DFT results

WC gives CsSbCl6 [R-3, No. 148] (+2.4% biaxial strain parallel to (0001)) a calculated band gap of 2.0 eV.
PBEsol gives ε-Cu3Sn [Pmmn, No. 59] (-3.6% biaxial strain parallel to (010)) a calculated band gap of 0.0 eV. Experiment gives unstrained Cu3Sn (Cmcm) a band gap of 0 eV (metallic, no gap).
LC-ωPBE gives Ge6SSeTe4 [P3m1] (-3% biaxial strain in the (0001) plane, other dimensions held) (remark: doubtful: the k-points may have missed a band edge, or a crossing of bands) a calculated band gap of 3.2 eV.
PBEsol gives Cd2AgAu5 [I4/mmm, No. 139] a calculated band gap of 0.0 eV.
PBEsol gives Rh2PtNiAl4 [R-3m] (+1.5% shear strain between [1-100] and [0001]) a calculated band gap of 0.0 eV.
HSE06 gives ZnAlBiTe [R3m] a calculated band gap of 0.9 eV.
HSE06 gives Zr3NbN4 [Pm-3m, No. 221] a calculated band gap of 0.0 eV.
AM05 predicts that ordered Cs0.5K1.5AuBi [Pm, No. 6] has a calculated band gap of 0.8 eV.
HSE06 predicts that BaCaSn [Pnma, No. 62] has a calculated band gap of 0.6 eV.
r2SCAN gives Ta3Pd2 [I4/mmm, No. 139] (using the V3Pd2 cell parameters) a calculated band gap of 0.0 eV.
HSE06 predicts that ZrPt4Sn [F-43m] (on the lattice of ZrNi4Sn) has a calculated band gap of 0.0 eV.
HSE06 predicts that Nb6MoW5 [Imm2] has a calculated band gap of 0.0 eV.